Computed values

compound  symmetry  case  method  remark  result  expt.
MgIn2SeSTe2  P1  -  AM05  -  atomic volume 31.4 Å^3/atom  -
EuMnSbF  Pmmn  -  GGA-PBEsol  -  max. atomic spin moment ms 6.670 μ_B  -
HfTi2Sn  Pmmm  -  r²SCAN  -  total EPC strength λ 0.556; electron mean free path λ (300 K) 2.762 nm  -
Zr3TaC2N2  R-3m  (0001) plane strained biaxially by +3%  GGA-PBEsol  -  atomic volume 12.2 Å^3/atom  -
Sr2CdAu  Amm2  cell parameters taken from Sr2MgAu  WC  -  density of states N(E) averaged over approximately EF ± 0.2 eV 0.634 states/eV per atom; average Fermi velocity 4.512 10⁵ m/s  -
thionyl dichloride (SOCl2)  P21/m  P = 2 GPa  HSE06+D3(BJ)  -  calculated smallest direct gap 4.828 eV  -
TiMoAuAl  Pmmm  -  GGA-PBEsol  -  density of states N(E) averaged over approximately EF ± 0.2 eV 0.673 states/eV per atom; average Fermi velocity 3.104 10⁵ m/s; polycrystalline shear modulus in the Voigt-Reuss-Hill approximation 74.18 GPa; polycrystalline Young's modulus (Hill) 195.9 GPa; Drude ħω_p (rms average over x, y and z) 3.896 eV; directionally averaged resistivity–mean free path product 13.60 10⁻¹⁶ Ω m²  -
ordered Ga0.25Al0.75As0.5P0.25Sb0.25  Pm  (001) plane strained biaxially by -1%  GGA-PBEsol  doubtful: the gap is so narrow that the bands may be crossed or inverted  calculated electronic band gap 0.14 eV  -
Mg2CdHgTe4  Pm  -  HSE  -  enthalpy of formation -0.67 eV per atom  -
La2YScO6  R3  -  r2SCAN+D3(BJ)  -  atomic volume 15.0 Å^3/atom  -
ordered Hg0.25Zn0.75S0.75Se0.25  R3m  -  r²SCAN  -  atomic volume 21.8 Å^3/atom  -
NbRhSn half-Heusler  -  ε_[111] = +1.5%, uniaxial  GW (G0W0 from HSE06)  -  calculated smallest direct gap 1.466 eV  -
VCrRu2  P4/mmm  -  PBEsol+DMFT  -  maximum long-time d-shell magnetic moment in the paramagnetic phase 2.108 μ_B; maximum equal-time d-shell moment 2.800 μ_B  -
CsHSe  P21/m  -  GGA-PBEsol  -  lowest zone-centre optic mode frequency (negative when imaginary) 15.66 cm^-1; mean clamped-ion dielectric constant 3.196; long-wavelength refractive index n∞ averaged over polarisation directions 1.788  -
diiron boride (Fe2B)  C2/m  -  GGA-PBEsol  -  lowest zone-centre optic mode frequency (negative when imaginary) 227.8 cm^-1  -
Ca2MgGa3  R-3m  -  HSE  -  density of states N(E) averaged over approximately EF ± 0.2 eV 0.400 states/eV per atom; polycrystalline shear modulus in the Voigt-Reuss-Hill approximation 30.31 GPa; polycrystalline Young's modulus (Hill) 73.99 GPa; single-crystal elastic constant C11 77.18 GPa; single-crystal elastic constant C12 31.45 GPa; single-crystal elastic constant C13 15.60 GPa  -
rock-salt MgS  Fm-3m  -  r²SCAN  -  atomic volume 17.5 Å^3/atom  volume = 17.61 Å³/atom (diffraction)
ordered In0.5Al1.5NSb  R3m  -  GGA-PBEsol  -  density of states N(E) averaged over approximately EF ± 0.2 eV 0.323 states/eV per atom; single-crystal elastic constant C11 45.07 GPa; single-crystal elastic constant C12 38.35 GPa; single-crystal elastic constant C13 78.56 GPa; single-crystal elastic constant C33 126.6 GPa; single-crystal elastic constant C44 1.68 GPa  -
Ta2Mn2Ir3Rh  Fmmm  -  HSE12  -  density of states N(E) averaged over approximately EF ± 0.2 eV 0.249 states/eV per atom; degree of spin polarisation around EF -65.32 %; max. atomic spin moment ms 4.218 μ_B  -
In4N3As  Pmm2  -  optB88-vdW  -  density of states N(E) averaged over approximately EF ± 0.2 eV 0.115 states/eV per atom  -
Na2InGaSe4  I-42m  -  DFT-LDA  doubtful  static relative permittivity 8.5  -
Ti2VC3  P-3m1  -  PBEsol+DMFT  -  maximum long-time d-shell magnetic moment in the paramagnetic phase 0.134 μ_B; maximum equal-time d-shell moment 1.714 μ_B; quasiparticle mass renormalisation 1.127  -
Sr2Zn  I4/mmm  -  GGA-PBEsol  -  enthalpy of formation -0.12 eV per atom  -
CaCuAl  P-62m  -  PET-MAD-S 1.6 (machine-learned potential)  -  atomic volume 19.9 Å^3/atom  -
TaIrSi  F-43m  -  PET-OMat-S (machine-learned potential)  -  lowest zone-centre optic mode frequency (negative when imaginary) 193.6 cm^-1  -
CdCl2-type nickel dioxide  -  -  LDA+U  -  lowest zone-centre optic mode frequency (negative when imaginary) 553.5 cm^-1  -
Sn3GeSi  R3m  +3.6% shear strain between [1-100] and [0001]  r²SCAN  without LO-TO splitting  highest Γ-point phonon frequency 359 cm^-1  -
PbLaS2F  P4/nmm  -  r²SCAN  -  enthalpy of formation -2.06 eV per atom  -
BaCaBiSbO6  R3  -  r²SCAN  -  me* 0.47 mₑ  -
In5N2PAs2  R3m  +2.4% equibiaxial strain in (0001), other strain components zero  DFT-LDA  -  calculated electronic band gap 0.00 eV  -
Pt2Cu3  R-3m  -  EAM (force field)  -  atomic volume 12.6 Å^3/atom  -
ZnCu5  P4/mmm  -  r²SCAN  -  ρ(300 K) 2.7 micro-ohm cm  -